DFT results

Within PET-OMAD-S (machine-learned potential), neutral antisite Y on the Pt sublattice (Y_Pt) in YRhPt2 (P4/mmm, tetragonal) (32-atom supercell, elemental reference states) is found to have a formation energy of 0.24 eV. Within DFT (PBEsol), a neutral Cu interstitial in MgCdZn5O7 (R3m) (42-atom cell, from the pure elements) is found to have a formation energy of 2.14 eV. A neutral Ag-on-Sn antisite in ScAgSnS4 (Imma) (28-atom cell, from the pure elements) was studied in DFT (r2SCAN), where its formation energy equals 2.68 eV. the (010) HfCrSi surface (Pnma, orthorhombic) (t_film = 3.4 Å) was studied in DFT (PBEsol), where its calculated E_g equals 0.00 eV. Within hybrid DFT (HSE06), AgAlO2 (P63/mmc) is found to have a calculated max. energy gap near E_F of 2.904 eV and a calculated energy gap between occupied and unoccupied states of 2.904 eV. As measured, AgAlO2 (β, cristobalite type) has a band gap of 2.83 eV. the (100) BaAu3Ge surface (I4mm, tetragonal) (t_film = 9.5 Å) was studied in DFT (r2SCAN), where its avg. NN distance r_NN equals 2.700 Å, its height difference between the highest and lowest nuclei in the film equals 7.590 Å and its shortest interatomic distance d_min equals 2.508 Å. As on the Te site (As_Te) (site 5 of 7) in MgCd5HgTe7 (P1, triclinic) (1 out of 14) was studied in WC, where its calculated max. energy gap near E_F equals 0.580 eV and its calculated energy gap between occupied and unoccupied states equals 0.000 eV. MoRh2 (Pnma, orthorhombic) was studied in PET-OMat-S (machine-learned potential), where its minimum optical phonon frequency ω_min at the Γ point (imaginary modes negative) equals 108.6 cm-1. Within hybrid DFT (HSE06), a neutral Li interstitial in Pb4S2SeTe (P-1) (32-atom cell) is found to have a calculated max. energy gap near E_F of 0.833 eV and a calculated energy gap between occupied and unoccupied states of 0.000 eV. Ag on the Au site (Ag_Au) (next to 6 Al) in Sr2Au5Al5 (Pmmm, orthorhombic) (1 out of 10) was studied in hybrid DFT (HSE06), where its density of states within about 0.4 eV of the Fermi energy equals 0.312 states/eV per atom. the (100) CaZnGa3 surface (I-4m2, tetragonal) (t_film = 6.2 Å) was studied in DFT (r2SCAN) (remark: doubtful), where its density of states within about 0.2 eV of the Fermi energy equals 0.511 states/eV per atom. Neutral antisite Ti on the Hf sublattice (Ti_Hf) (site 2 of 2) in Hf2TiVO8 (Pmmm, orthorhombic) (periodic cell with 36 atoms) was studied in hybrid DFT (HSE06), where its calculated energy gap between occupied and unoccupied states equals 2.403 eV, its net spin magnetic moment per cell equals 3 μ_B and its maximum site-projected spin moment equals 0.911 μ_B. Within DFT (PBEsol), TaW5Mo3 (P-1, triclinic) is found to have a density of states within about 0.4 eV of the Fermi energy of 0.455 states/eV per atom. Within hybrid DFT (HSE06), a (11-20) film of VTlF2 (about 10 Å thick (on the ordered crystal's own axes)) is found to have a density of states within about 0.2 eV of the Fermi energy of 0.117 states/eV per atom, a spin polarization around the Fermi energy of 12.08 % and a maximum site-projected spin moment of 2.425 μ_B. The (11-20) surface of AlBN2 (R3m) (8.5 Å film) was studied in DFT (LDA), where its ionization energy equals 5.33 eV. Cd substituting for W in MnP-type WP (Pnma) (1 in 16) was studied in MACE-MPA-0 (machine-learned potential), where its energy of substitution equals 2.45 eV. Within DSH, Zn on the Si site (Zn_Si) in SiN2 (Pa-3, cubic) (1 out of 16) is found to have a calculated max. energy gap near E_F of 5.163 eV, a calculated energy gap between occupied and unoccupied states of 1.492 eV, a net spin magnetic moment per cell of 2 μ_B and a maximum site-projected spin moment of 0.184 μ_B. Within DFT (PBEsol), neutral antisite Pt on the As sublattice (Pt_As) (site 3 of 3) in La2MnPt3As4 (P-4m2, tetragonal) (30-atom supercell, elemental reference states) (remark: not the ground state) is found to have a formation energy of 1.24 eV. A neutral H interstitial defect (H_i) in SrPdF6 (R-3, rhombohedral) (periodic cell with 32 atoms) was studied in N12, where its net spin magnetic moment per cell equals 1 μ_B and its maximum site-projected spin moment equals 0.644 μ_B. Within DFT (PBEsol), Ag2AlGaTe4 (P21, monoclinic) is found to have a volume per atom of 28.9 Å^3/atom. Within MS1, AgTaCl6 (R-3, rhombohedral) is found to have a calculated max. energy gap near E_F of 2.088 eV and a calculated energy gap between occupied and unoccupied states of 2.088 eV. Within PET-OMAD-S+D3(BJ) (machine-learned potential), an isolated sheet of Ga2SeS (P-3m1, trigonal) (1L nanosheet) is found to have an energy of cleavage of 0.47 J m-2. zinc-blende BP (F-43m, cubic) was studied in DFT (LDA), where its volume per atom equals 11.3 Å^3/atom. In experiments on it, the volume is 11.68 Å³/atom (diffraction). Within DFT (PBEsol), Ru4Ir4Ni (I4/mmm, tetragonal) (remark: without LO-TO splitting) is found to have a highest Γ-point phonon frequency of 248 cm-1. Within DFT (LDA), the (100) GaAs surface (P42/mnm, tetragonal) (t_film = 6.9 Å) is found to have an ionization energy of 5.16 eV. In the lab, GaAs (F-43m) shows an ionisation energy of 5.34 eV (single crystal, (100) face, c(4x4) reconstruction). Neutral interstitial Zn (Zn_i) in La2Pd5Zn2 (P4/mmm, tetragonal) (36-atom supercell, elemental reference states) was studied in SOGGA (remark: doubtful: it includes the strain energy of another functional's geometry), where its formation energy equals 0.45 eV. Within DFT (r2SCAN), a neutral Sc-on-In antisite in Sc3Pt4In (R-3m) (32-atom cell) is found to have a density of states within about 0.4 eV of the Fermi energy of 0.500 states/eV per atom. Within DFT (r2SCAN), InAlAsSb (R3m, rhombohedral) is found to have a unit cell dimension a of 4.334 Å and a lattice constant c of 42.71 Å. The neutral H vacancy (V_H) (next to 9 H and 3 Lu) in hexagonal LuH3 (periodic cell with 24 atoms) was studied in DFT (LDA) (remark: doubtful), where its net spin magnetic moment per cell equals 0.119 μ_B and its maximum site-projected spin moment equals 0.019 μ_B. Within DFT (r2SCAN), the neutral Ti vacancy (V_Ti) in Ti2IrRh9 (P4/mmm, tetragonal) (48-atom supercell, elemental reference states) is found to have a formation energy of 4.66 eV. the (101) Mg2Sc2Ir4B surface (I4/mmm, tetragonal) (t_film = 14.0 Å) was studied in hybrid DFT (HSE06), where its density of states within about 0.2 eV of the Fermi energy equals 0.178 states/eV per atom. Within MS-B86bl, Zn on the Tl site (Zn_Tl) (site 2 of 2) in LaScTl2Se4 (P2/m, monoclinic) (1 out of 8) is found to have a calculated max. energy gap near E_F of 0.630 eV and a calculated energy gap between occupied and unoccupied states of 0.388 eV.